Simulation summary

Q: What does HSE06@PBE give for 1T-SnSe2 (space group #164)?
A: The theoretical lowest direct bandgap is 1.443 eV.
Experiment gives it a smallest direct gap of 1.62 eV (optical measurement).

Task: estimate the GW (G0W0 from PBE) result for hexagonal La2O3.
Answer: theoretical lowest direct bandgap 5.504 eV
In the lab, La2O3 (C-form, Ia-3) shows an optical gap of 5.6 eV (film, onset of strong absorption, UV absorption edge).

Q: What does LDA give for hexagonal BN (+0.75% biaxial strain in the (0001) plane)?
A: The theoretical lowest direct bandgap is 3.381 eV.
In experiments on BN (hexagonal (h-BN), P63/mmc), the smallest direct gap is 6.45 eV (film, doped, 300 K, photocurrent excitation spectroscopy).

Task: estimate the HSE06 result for HfSnO4 (space group P21212) (remark: doubtful: the cells may differ in a second way, such as a distortion that only some of them made, so their differences needn't come from the stated change).
Answer: theoretical lowest direct bandgap 4.838 eV

Q: What does LDA give for β-InSe (space group P63/mmc)?
A: The theoretical lowest direct bandgap is 0.150 eV.
Measurements on it find a band gap of 1.34 eV (12 K, photoluminescence).

Task: estimate the vdW-DF-cx result for wurtzite GaN (+1.5% uniaxial strain along [11-20]).
Answer: theoretical lowest direct bandgap 1.726 eV
Experiment gives unstrained GaN (hexagonal, P63mc) a band gap of 3.44 eV (298 K).

Task: estimate the HSE06@PBE result for Sn2SSe3 (space group #164) (-2% uniaxial strain along [1-100]).
Answer: theoretical lowest direct bandgap 1.452 eV

Task: estimate the HSE06@PBE result for alpha-AlLiO2 (space group #166) (+1% biaxial strain in the (11-20) plane, other dimensions held).
Answer: theoretical lowest direct bandgap 8.572 eV

Q: What does PBEsol0 give for Sr2ZrTiO6 (space group P4/mmm)?
A: The theoretical lowest direct bandgap is 4.406 eV.

Task: estimate the HSE06@PBE result for gallium aluminum antimonide (Ga2AlSb3) (space group #119) (-2% biaxial strain in the (001) plane).
Answer: theoretical lowest direct bandgap 1.212 eV

Q: What does HSE06 give for indium aluminum oxide (InAlO3) (space group #161) (on the lattice of InGaO3)?
A: The theoretical lowest direct bandgap is 3.411 eV.

Task: estimate the HSE06@PBE result for Al3AsSb2 (space group #156) (+4.5% shear strain between [0001] and [1-100]).
Answer: theoretical lowest direct bandgap 0.983 eV

Q: What does GLLB-SC give for K2NiF4-type SnSr2O4 (space group #139)?
A: The theoretical lowest direct bandgap is 5.860 eV.
In the lab, SnSr2O4 (Cmce) shows an optical gap of 4.6 eV (roughly, at an unstated temperature, by optical absorption).

Q: What does PBE give for barium strontium titanium oxide (Ba2SrTi3O9) (space group #65) (at 10 GPa)?
A: The theoretical lowest direct bandgap is 1.953 eV.

Q: What does HSE06 give for InAlSb2 (space group P3m1) (-1% uniaxial strain along [11-20])?
A: The theoretical lowest direct bandgap is 0.905 eV.

Q: What does GW (G0W0 from PBE) give for rock-salt PbTe (space group #225) (+1.5% uniaxial strain along [111])?
A: The theoretical lowest direct bandgap is 1.151 eV.
In the lab, unstrained PbTe (rocksalt, Fm-3m) shows a smallest direct gap of 0.32 eV (300 K).

Q: What does PBE+D3(BJ) give for tin platinum sulfide (SnPtS4) (space group #10) (+2% biaxial strain in the (001) plane)?
A: The theoretical lowest direct bandgap is 1.191 eV.

Q: What does HSEsol give for InGaTe2 (space group P63mc)?
A: The theoretical lowest direct bandgap is 0.744 eV.

Q: What does HSE03 give for magnesium zinc oxide (MgZnO2) (space group #115)?
A: The theoretical lowest direct bandgap is 3.456 eV.
In the lab, MgZnO2 (alloy, P63mc) shows a band gap of 4.5 eV (film).

Q: What does PBEsol give for a 2D slab of tin sulfide (SnS2) (+1.5% biaxial strain in its plane)?
A: The theoretical lowest direct bandgap is 1.791 eV.

Task: estimate the PBE0 result for orthorhombic BaI2 (space group Pnma) (+0.75% uniaxial strain along [100]).
Answer: theoretical lowest direct bandgap 5.159 eV

Q: What does PBE0 give for Cs6OBr4 (space group #167) (-2.25% biaxial strain in the (10-10) plane, other dimensions held)?
A: The theoretical lowest direct bandgap is 3.896 eV.

Q: What does PBE0 give for CdZnW2O8 (space group P2)?
A: The theoretical lowest direct bandgap is 5.067 eV.

Q: What does PBEsol give for cubic AlLaO3 (+1.5% biaxial strain in the (110) plane)?
A: The theoretical lowest direct bandgap is 3.332 eV.
In the lab, unstrained AlLaO3 (perovskite, R-3c) shows a band gap of 5.6 eV.

Q: What does HSE06@PBE give for indium fluoride (InF3) (space group #221) (-3% biaxial strain in the (110) plane)?
A: The theoretical lowest direct bandgap is 6.469 eV.
As measured, unstrained InF3 (R-3c) has a band gap of 8.2 eV.

Task: estimate the HSE06@PBE result for ZrSi5N8 (space group #82) (on the lattice of GeSi5N8).
Answer: theoretical lowest direct bandgap 5.015 eV

Q: What does LDA give for GeSiO4 (space group #5)?
A: The theoretical lowest direct bandgap is 4.055 eV.

Q: What does PBEsol give for sodium indium oxide (NaInO2) (space group #166) (+2.4% biaxial strain in the (0001) plane, other dimensions held)?
A: The theoretical lowest direct bandgap is 1.903 eV.
In experiments on unstrained NaInO2 (R-3m), the band gap is 3.9 eV (powder).

Q: What does HSE06 give for Ti2ZrO6 (space group Immm)?
A: The theoretical lowest direct bandgap is 3.055 eV.

Task: estimate the GW (G0W0 from PBEsol) result for GeSiN2O (space group #4) (+0.75% biaxial strain in the (100) plane).
Answer: theoretical lowest direct bandgap 5.626 eV

Task: estimate the HSE06@PBE result for a 2D slab of Ge4SSeTe2 (+0.8% biaxial strain in its plane).
Answer: theoretical lowest direct bandgap 1.208 eV

Q: What does WC give for a 2D slab of BiCdO2Cl?
A: The theoretical lowest direct bandgap is 3.219 eV.